When orthorhombic Hf4RhPd in No. 65 is calculated with DFT-r2SCAN, the V/N is 18.9 Å³/atom.

When orthorhombic Zn4Ga3 in No. 71 is calculated with DFT-r2SCAN, the energy width ΔE of the hyperbolic window is 0.00 eV and the mean ε2 over 800–2500 nm (interband only, no Drude term) is 41.

We ran DFT-r2SCAN on tetragonal NiPt12Ga3 in No. 123 and found that its Ni-3d N(E_F) per eV per Ni atom is 2.06, its Pt-5d N(E_F) per eV per Pt atom is 0.89, its Ga-4s N(E_F) per eV per Ga atom is 0.098 and its Ga-4p N(E_F) per eV per Ga atom is 0.11.

We ran r2SCAN+U on orthorhombic NH4FeMo2O8 in No. 62 and found that its m_e* along b is 5.4 m_0.

When hexagonal LuYO3 in No. 194 is calculated with DFT-r2SCAN, the bandgap pressure coefficient α_P is 11.7 meV/GPa, the calculated V(dE_g/dV) is -1.76 eV, the calculated slope of the minimum direct gap vs. ln(V/V_0) is -1.76 eV and the bulk modulus B is 150 GPa.

We ran DFT-r2SCAN on cubic ordered Ba0.5Sr0.5 in No. 227 and found that its E_f is 0.00 eV/atom.

We ran DFT-r2SCAN on Sr3Ag2Zn4 in C2/m and found that its bare Drude plasma energy is 4.74 eV, its minimum unscreened ħω_p over polarizations is 3.88 eV, its energy of the lowest-lying plasmon is 8.95 eV, its quasi-static Q_LSPR (−ε_1/ε_2) at 633 nm is 1.4, its solar absorptance of an opaque sample is 26 % and its T_vis of a 10 nm film is 46 %.

When Ba2LaTi2O7 in I4/mmm is calculated with r2SCAN+U, the largest magnetic moment from the spin density integrated over an atomic sphere is 0.31 μ_B.

When tetragonal Pd12P5 in No. 87 is calculated with DFT-r2SCAN, the resistivity–mean free path product along the worst axis is 20.5 ×10⁻¹⁶ Ω m².

When orthorhombic ZnMn2O4 (zinc manganese oxide) in No. 70 is calculated with r2SCAN+U, the m_e* along b is 0.80 m_0, the electron effective mass along the a axis is 1.2 m_0 and the electron effective mass along c is 3.2 m_0.

When monoclinic Fe(VO)2(PO4)2 in No. 14 is calculated with r2SCAN+U shifted to the HSE06 gap, the refractive index n along [010] at λ = 589 nm is 1.95, the n (λ = 589 nm, E at 17° to a) is 1.95 and the 589 nm refractive index for polarization 17° off the c-axis is 2.29.

We ran r2SCAN+rVV10 on triclinic C10H15AuClOP in No. 2 and found that its energy above the hull (EAH) is 91 meV/atom, its cohesive energy is 4.50 eV/atom, its mass density is 2.41 g/cm3 and its spin-orbit-corrected formation energy per atom is -0.235 eV/atom.

We ran DFT-r2SCAN on tetragonal Ba2Pd3AgGa4 in No. 115 and found that its position of the reflectivity dip is 650 nm and its reflectivity at the dip is 68 %.

We ran r2SCAN+rVV10 on hexagonal Cs3Zr2I9 in No. 194 and found that its d_NN(Zr–I) is 2.89 Å and its d_NN(Cs–I) is 3.95 Å.

When tetragonal CsK2OI in No. 123 is calculated with r2SCAN+rVV10, the effective mass of electrons in the (001) plane is 0.45 m_0 and the electron effective mass along c is 0.29 m_0.

We ran DFT-r2SCAN on orthorhombic Ta4W3Pd in No. 47 and found that its plasma energy is 4.56 eV, its square root of the mean-square Fermi velocity is 4.18 ×10⁵ m/s, its ρ·λ is 11.6 ×10⁻¹⁶ Ω m², its plasma frequency along the direction where it is lowest is 4.38 eV, its Drude plasma energy (maximum over directions) is 4.85 eV and its ρλ along the most favorable axis is 9.32 ×10⁻¹⁶ Ω m².

When tetragonal MnZrSnO6 in No. 102 is calculated with r2SCAN + SOC, the magnetic anisotropy constant K is -0.11 MJ/m³ and the magnetocrystalline anisotropy energy is -0.073 meV per magnetic atom.

We ran DFT-r2SCAN on hexagonal Ta2Mn3Ge in No. 194 and found that its Mn–Mn nearest-neighbor distance is 2.39 Å, its d_NN(Mn–Ge) is 2.46 Å and its d_NN(Ta–Mn) is 2.85 Å.

We ran DFT-r2SCAN on monoclinic Ca4Ag5Au2 in No. 10 and found that its interband contribution to ε_2 at 3 eV is 4.4 and its interband contribution to ε_2 at 5 eV is 3.9.

When monoclinic Cs3PbF6 in No. 14 is calculated with DFT-r2SCAN, the avg. Bader vol. (Cs) is 37.3 Å^3, the avg. Bader vol. (Pb) is 17.3 Å^3 and the avg. Bader vol. (F) is 18.6 Å^3.

When monoclinic VSF3 in No. 14 is calculated with r2SCAN+U, the avg. Bader vol. (V) is 8.5 Å^3, the avg. Bader vol. (S) is 22.4 Å^3 and the avg. Bader vol. (F) is 14.4 Å^3.

When tetragonal V2CrAl in No. 123 is calculated with DFT-r2SCAN, the largest magnetic moment from the spin density integrated over an atomic sphere is 1.54 μ_B.

We ran DFT-r2SCAN on ZrNb2Ga4 in I4/mmm and found that its EFG tensor eigenvalue V_zz for Zr is 7.94 ×10²¹ V/m², its EFG asymmetry parameter η at the Zr site is 0.00, its Zr quadrupolar coupling magnitude is 33.8 MHz, its position of the highest-frequency peak in the zirconium NQR spectrum is 10.1 MHz, its EFG tensor eigenvalue V_zz for Nb is -8.88 ×10²¹ V/m² and its EFG asymmetry parameter η at the Nb site is 0.00.

We ran r2SCAN+U on orthorhombic Fe2(HPO3)F2 in No. 62 and found that its b-axis hole effective mass is 8.5 m_0 and its effective mass of holes in the c direction is 21 m_0.

When trigonal Zr2Rh3Au in No. 164 is calculated with DFT-r2SCAN, the incompressibility is 194 GPa.

We ran DFT-r2SCAN on hexagonal Hf6MnAl2 in No. 189 and found that its incompressibility is 105 GPa.

When monoclinic LiSrPuO5 in No. 15 is calculated with r2SCAN shifted to the HSE06 gap, the refractive index n (λ → ∞) is 2.06, the high-frequency relative permittivity is 4.26, the index of refraction at 589 nm is 2.16, the zero-frequency electronic birefringence Δn(0) is 0.044, the Δn(589 nm) is 0.025 and the Abbe coefficient is 13.

When tetragonal YNi4Sn6 in No. 121 is calculated with DFT-r2SCAN, the bare Drude plasma energy is 3.89 eV, the minimum unscreened ħω_p over polarizations is 3.30 eV, the energy of the lowest-lying plasmon is 14.34 eV, the solar absorptance of an opaque sample is 40 %, the T_vis of a 10 nm film is 21 % and the energy width ΔE of the hyperbolic window is 0.00 eV.

We ran DFT-r2SCAN on hexagonal HfMnAs2 in No. 187 and found that its avg. Bader vol. (Hf) is 14.2 Å^3, its avg. Bader vol. (Mn) is 11.9 Å^3 and its avg. Bader vol. (As) is 24.8 Å^3.

We ran DFT-r2SCAN on monoclinic Ba2SrTeO6 in No. 12 and found that its per-atom electron population of the occupied Ba(5p) states is 5.9, its normalized first moment of the occupied Ba 5p projected density of states about the VBM is -10.73 eV, its per-atom electron population of the occupied Te(5s) states is 0.7, its normalized first moment of the occupied Te 5s projected density of states about the VBM is -8.36 eV, its per-atom electron population of the occupied Te(5p) states is 1.2 and its normalized first moment of the occupied Te 5p projected density of states about the VBM is -4.50 eV.

When SrMn(SeO3)2 in P21/c is calculated with r2SCAN+U, the Néel temperature is 12 K, the mean-field critical temperature is 21 K, the θ_CW is -21 K, the width of the magnon spectrum is 2.2 meV, the maximum magnon velocity is 1.3 km/s and the minimum magnon velocity v_min is 0.63 km/s.

When cubic DyGa3 in No. 221 is calculated with DFT-r2SCAN, the V/N is 18.9 Å³/atom. Experiment gives it a volume of 19.48 Å³/atom (diffraction).